Compound	Space group	measured	Functional	Cell volume per atom [Å^3/atom]
C15 NbCo2	Fd-3m	volume 12.95 Å³/atom (diffraction)	PBE	13
Pd2HfGa	Fm-3m	-	BLYP	17
wolframite InTaO4	P2/c	volume 11.98 Å³/atom (diffraction)	r²SCANh	12
BaTe4O9	C2/c	volume 16.88 Å³/atom (293 K, diffraction)	r²SCAN0	17
orthorhombic perovskite GaNdO₃	-	volume 11.44 Å³/atom (diffraction)	r²SCAN+D4	11
CeTe₃	Cmcm	CeTe3 (Ama2): volume 31.13 Å³/atom (diffraction)	LAK	34
CrF2	P21/c	volume 12.96 Å³/atom (diffraction)	HSEsol	13
YbAs	Fm-3m	volume 23.12 Å³/atom (diffraction)	HSE06	24